Simulation summary

GGA-PBEsol predicts that KNa2P (space group Pmmn, #59) has a computed minimum vertical band gap of 0.289 eV.
GGA-PBEsol gives a (110)-oriented surface of pyrite-type SiN2 (4.7 Å film) a surface energy γ of 4.6 J m⁻².
r2SCAN+SOC gives a (10-10)-oriented surface of TiNb2C (space group P6_3/mmc, #194) (8.0 Å film) a density of states within about 0.2 eV of the Fermi energy of 1.122 states/eV per atom.
GGA-PBEsol predicts that Zn3Al4Ga (space group R-3m, #166) has a formation energy from the elements of 0.0 eV/atom.
optB88-vdW gives a (100) surface slab of Rb2NbO3F (about 10 Å thick) a computed minimum vertical band gap of 1.148 eV.
PET-OMat-S (machine-learned potential) predicts that MgZrPdCu (space group F-43m, #216) has a bulk elastic modulus of 109 GPa.
DFT-LDA gives a freestanding sheet of MnGeCl4 (space group C2/m, #12) (1 layer) (remark: doubtful: it includes the strain energy of another functional's geometry) a formation energy from the elements of -0.9 eV/atom.
r²SCAN gives a neutral O vacancy (next to 1 Cu) in Ba2CuO4 (space group I4/mmm, #139) (35-atom cell) (remark: doubtful: the average over energy may be far from the value at the Fermi level itself, and can even change the other way) a density of states within about 0.4 eV of the Fermi energy of 0.328 states/eV per atom.
r²SCAN predicts that C substituting for N (4-fold site) in LaTaN2O (space group Pmc21) (1 in 16) has a unit-cell edge length a of 8.194 angstrom, a b-axis length of 5.707 angstrom, a cell length c of 5.728 angstrom, an avg. dopant–NN distance (2 neighbors) of 2.117 angstrom and a relative change in volume per atom of 0.486 %.
MACE-MPA-0 (machine-learned potential) predicts that S substituting for Cl (4-fold site) in KCdCl3 (space group Imma) (1 in 18) has a substitution energy E_sub of 2.4 eV.
HSEsol predicts that a (101)-oriented surface of NbV4Mn5 (space group P4/mmm, #123) (5.6 Å film) has a computed electronic band gap of 0.0 eV.
SOGGA predicts that a (110)-oriented surface of AgSn4Sb5 (space group I4/mmm, #139) (12.0 Å film) (remark: doubtful: it includes the strain energy of another functional's geometry) has a surface energy γ of 0.4 J m⁻².
r²SCAN predicts that a Mg atom occupying a Hf lattice site in scheelite-type hafnium germanate (1 in 4) has a total magnetization of the cell of 2 μB and a maximum local spin moment of 0.229 μB.
r²SCAN predicts that an Ag atom occupying a Mg lattice site in wolframite-type magnesium tungstate (1 in 4) has a total magnetization of the cell of 1 μB and a maximum local spin moment of 0.491 μB.
SevenNet-l3i5 (machine-learned potential) predicts that neutral Cu on the Al site (next to 6 Al, 3 Cu and 3 Ni) in NiCuAl3 (space group P3m1, #156) (30-atom cell, from the pure elements) has a formation enthalpy of 0.6 eV.
HSE predicts that a (100)-oriented surface of Pt4Si (space group P4/nmm, #129) (5.9 Å film) (remark: doubtful: it includes the strain energy of another functional's geometry) has a surface energy γ of 1.9 J m⁻².
r²SCAN predicts that RhNi2Te6 (space group P-31m, #162) has an average volume per atom of 24 Å³/atom.
r2SCAN+rVV10 gives a (001)-oriented surface of TaNb2W8 (space group C2/m, #12) (13.7 Å film) a vacuum work function of 4.0 eV.
LAK gives a neutral Sn vacancy in HfRhSn (space group P-62c, #190) (36-atom cell) a density of states within about 0.4 eV of the Fermi energy of 0.399 states/eV per atom.
HSEsol gives monoclinic sodium antimony disulfide (space group C2/c, #15) a computed electronic band gap of 1.5 eV. In the lab, it shows a band gap of 1.73 eV (monoclinic, powder, 300 K, UV-Vis diffuse reflectance).
GGA-PBEsol gives a Co atom occupying a Mn lattice site in Mn2Al (space group I4/mmm, #139) (1 in 18) a substitution energy E_sub of 0.3 eV.
HISS gives a Sb atom occupying an Au lattice site (next to 9 Au and 3 Sn) in zeta′-Au5Sn (1 in 20) (remark: doubtful) a density of states within about 0.4 eV of the Fermi energy of 0.213 states/eV per atom.
r²SCAN predicts that Hf2Zr2CN (space group C2, #5) has a density of states within about 0.4 eV of the Fermi energy of 0.443 states/eV per atom and a mixing energy relative to Zr4CN and Hf4CN in the I-4m2 structure of 3.599 meV per atom.
r2SCAN+SOC predicts that a Sn atom occupying a Sb lattice site in Sr4Bi2Sb (space group I-42d, #122) (1 in 4) has a substitution energy E_sub of 1.7 eV.
r2SCAN+SOC predicts that BaCuSn (space group C2/m) has a formation energy from the elements of -0.5 eV/atom.
GGA-PBEsol gives a neutral Pd vacancy in PtPdNi2 (space group Cm, #8) (36-atom cell, from the pure elements) (remark: doubtful: it relaxed to a cell whose proportions differ from the given one's by over 8%) a formation enthalpy of 1.6 eV.
OFR2 predicts that a Sb atom occupying a Se lattice site (4-fold site) in Np2Se5 (space group P4_2/nmc, #137) (5% Sb) has a density of states within about 0.4 eV of the Fermi energy of 1.066 states/eV per atom, a degree of spin polarisation around EF of 77.30 %, a total magnetization of the cell of 25.01 μB and a maximum local spin moment of 3.369 μB.
r²SCAN predicts that LiVSi2O6 (space group C2/c) has a unit-cell edge length a of 9.649 angstrom, a b-axis length of 8.760 angstrom, a cell length c of 5.286 angstrom, a theoretical density of 3.337 g/cc, a mean NN distance of 1.693 angstrom and an angle between the a and c axes of the conventional cell of 110.6 deg. In experiments on LiVSi2O6 (C2/c), a = 9.634, b = 8.586, c = 5.304 Å (monoclinic pyroxene, 300 K, X-ray powder diffraction, on the paper's own axes).
HSE gives a (11-20) surface slab of MgLa2HfO6 (about 11 Å thick, with Se for the outermost O) an ionization energy of 7.5 eV.
GGA-PBEsol gives Pd8Si2P (space group C2/m, #12) a lowest optical-branch frequency at the BZ center (negative for an imaginary mode) of 59.64 1/cm.
r2SCAN+SOC predicts that a (010)-oriented surface of AuAl (space group Pnma, #62) (7.0 Å film) (remark: doubtful) has a density of states within about 0.2 eV of the Fermi energy of 0.286 states/eV per atom.
PET-MAD-S 1.6 (machine-learned potential) gives BaZn2Al4Ga (space group Immm, #71) a bulk elastic modulus of 61 GPa.